Calculated properties

crystal	space group	observed	method	volume per atom [Å³ per atom]
monoclinic Fe2O4Sr	Cc, monoclinic	Fe2O4Sr (P21/c): volume 14.32 Å³/atom (diffraction)	r²SCAN	15
Ni3I2O12	P-3	-	r2SCAN+U	12
monoclinic Br2GeI	C2/m, monoclinic	-	r2SCAN+rVV10	38
Cs2YGaBr6	Fm-3m	-	r2SCAN+rVV10	37
orthorhombic LiMg3O11P3	Pnma, orthorhombic	volume 11.06 Å³/atom (298 K, diffraction)	r²SCAN	11
orthorhombic CrF4Na	Fdd2, orthorhombic	CrF4Na (P21/c): volume 12.66 Å³/atom (diffraction)	r2SCAN+U	12
orthorhombic AlBN2	Pna21, orthorhombic	-	r²SCAN	8
trigonal ClCoTe	P3m1, trigonal	-	r2SCAN+rVV10	22